Computed values

Task: estimate the r2SCAN+rVV10 result for α-PbO in P4/nmm (remark: doubtful: the pseudopotential, basis or grid may have caused an error).
Answer: lattice parameter c 4.989 angstrom
Measurements on it find c = 5.02 Å (red, tetragonal, X-ray diffraction).

Task: estimate the GGA-PBEsol result for GeSiC2 in P-4m2 (at 8 GPa) (remark: without LO-TO splitting).
Answer: highest Γ-point phonon frequency 813 cm-1

Task: estimate the MN15-L result for AuCu₂Zn in No. 47.
Answer: avg. Fermi velocity vF 10.41 10⁵ m/s

Q: What does GGA-PBEsol give for Sc₂SeP in No. 160?
A: The V/N is 19.1 Å³/atom.

Q: What does optB88-vdW give for NiAs-type IrSn in No. 194 ((11-20) biaxial strain, ε = +1.5%) (remark: without LO-TO splitting)?
A: The highest Γ-point phonon frequency is 163 cm-1.

Task: estimate the PBEsol+DMFT result for CdMnTe₂ in No. 25 (using the CdZnTe₂ cell parameters).
Answer: largest screened d-shell local moment in the paramagnetic phase 4.792 Bohr magnetons and instantaneous d-shell moment (maximum over sites) 4.813 Bohr magnetons

Task: estimate the HSE result for Cu2ZnCl4 in P-42m.
Answer: theoretical energy band gap 3.08 eV

Task: estimate the r²SCAN result for TaWV₂S₈ in No. 25 ((010) biaxial strain, ε = +2.4%).
Answer: density of states within about 0.4 eV of the Fermi energy 0.282 states/eV per atom, spin polarisation near the Fermi level -28.30 % and maximum atom-resolved spin moment 1.332 Bohr magnetons

Task: estimate the HSE06@PBE result for wurtzite CdSe in P63mc (at 2 GPa).
Answer: theoretical energy band gap 1.48 eV
Experiment gives CdSe (P63mc) at ambient pressure a band gap of 1.7 eV (bulk).

Q: What does HSE give for SrGaAlSe₄ in No. 125?
A: The theoretical energy band gap is 2.76 eV.

Q: What does MACE-MPA-0 (machine-learned potential) give for CsCu4P3 in R-3m?
A: The incompressibility is 55 GPa.

Task: estimate the GGA-PBEsol result for MgZrGa2 in P4/mmm.
Answer: intrinsic resistivity at 300 K 8.7 μΩ cm

Q: What does rigid-ion Morse (force field) give for Sr₂Ti₂SnO₈ in No. 12?
A: The V/N is 14.4 Å³/atom.

Task: estimate the TM result for InGaNSb in No. 6.
Answer: theoretical energy band gap 0.00 eV

Q: What does GGA-PBEsol give for Ca4Pt2FeNiN2 in I4/mmm (-1.6% biaxial strain in the (001) plane)?
A: The density of states within about 0.2 eV of the Fermi energy is 0.366 states/eV per atom, the spin polarisation near the Fermi level is -7.87 %, the maximum atom-resolved spin moment is 1.295 Bohr magnetons, the elastic strain energy is 4.950 meV/atom and the mean in-plane stress σ∥ (positive = tensile) is -2.985 GPa.

Task: estimate the HSE result for TaNbTiN₃ in No. 38 (using the TaNbVN₃ cell parameters).
Answer: theoretical energy band gap 0.00 eV

Q: What does optB88-vdW give for Hf₂ZrSeTe₅ in No. 156 (pressure: 6 GPa)?
A: The theoretical energy band gap is 0.00 eV.

Q: What does r2SCAN+D3(BJ) give for Li₂Au₂TiS₄ in No. 121?
A: The E_form is -1.01 eV atom⁻¹.

Task: estimate the DFT-LDA result for Mg₂BiSbO₆ in No. 148.
Answer: mean electronic dielectric constant ε∞ 4.470, directionally averaged long-wavelength refractive index 2.114 and birefringence (ne − no) 0.218

Q: What does PBEsol+DMFT give for Nb₆IrSn in No. 200?
A: The largest screened d-shell local moment in the paramagnetic phase is 0.112 Bohr magnetons, the instantaneous d-shell moment (maximum over sites) is 1.738 Bohr magnetons and the quasi-particle mass in units of the bare band mass is 1.102.

Q: What does GGA-PBEsol give for LaZnAl in No. 44 (+2% biaxial strain in (001), no Poisson relaxation)?
A: The density of states within about 0.2 eV of the Fermi energy is 0.506 states/eV per atom, the elastic strain energy is 8.149 meV/atom and the mean in-plane stress σ∥ (positive = tensile) is 2.811 GPa.

Q: What does GGA-PBEsol give for Lu₃N₂ in No. 164 (using the Sc₃N₂ cell parameters)?
A: The density of states within about 0.2 eV of the Fermi energy is 0.236 states/eV per atom, the directionally averaged bare plasma frequency is 3.942 eV, the ωp (basal plane) is 4.584 eV, the unscreened plasma frequency along c is 2.141 eV, the direction-averaged resistivity scaling figure of merit (ρ0λ) is 19.04 10⁻¹⁶ Ω m² and the resistivity–mean free path product in the basal plane is 14.04 10⁻¹⁶ Ω m².

Q: What does BLYP+D3(BJ)-ATM give for stannite-type Cu₂ZnSiTe₄ (remark: without LO-TO splitting)?
A: The highest Γ-point phonon frequency is 344 cm-1.

Task: estimate the GGA-PBEsol result for ordered NaCd₀.₅Zn₁.₅Al₀.₅Ga₀.₅Te₄ in No. 1.
Answer: mh* (harmonic average over directions) 0.327 m_e, Voigt–Reuss–Hill shear modulus 11.15 GPa, E_VRH 30.33 GPa, Poisson's ratio (Voigt–Reuss–Hill average) 0.360 and longitudinal acoustic velocity (polycrystalline average) 3.251 km/s

Q: What does DFT-LDA give for chalcopyrite silver indium ditelluride (remark: doubtful: the gap is so narrow that the bands may be crossed or inverted)?
A: The theoretical energy band gap is 0.05 eV.
When AgInTe2 (I-42d) is measured, the band gap is 0.96 eV (chalcopyrite).

Q: What does DFT-LDA give for Ba₂CuAuO₄ in No. 123 ((100) biaxial strain, ε = -3%)?
A: The magnetic moment is 0.00 μB per atom.

Task: estimate the DFT-LDA result for Ta₂NbTiS₈ in No. 25.
Answer: density of states within about 0.4 eV of the Fermi energy 0.641 states/eV per atom and maximum atom-resolved spin moment 0.000 Bohr magnetons

Q: What does SCAN+rVV10 give for discandium trisulfide (Sc₂S₃) in No. 148 (pressure: 2 GPa)?
A: The V/N is 20.9 Å³/atom.

Q: What does r²SCAN give for In₂Al₄P₅As in No. 156 (using the Ga₂Al₄P₅As cell parameters) (remark: without LO-TO splitting)?
A: The highest Γ-point phonon frequency is 510 cm-1.

Q: What does r2SCAN+D3(BJ)-ATM give for BaGa₂SeSTe₂ in No. 40?
A: The mh* (harmonic average over directions) is 0.635 m_e.

Task: estimate the GGA-PBEsol result for coloradoite (mercury(II) telluride) (+2% axial strain in the [111] direction).
Answer: V/N 34.8 Å³/atom
Experiment gives unstrained HgTe (F-43m) a volume of 33.85 Å³/atom (diffraction).

Task: estimate the AM05 result for TaIrSi in F-43m.
Answer: E_form -0.71 eV atom⁻¹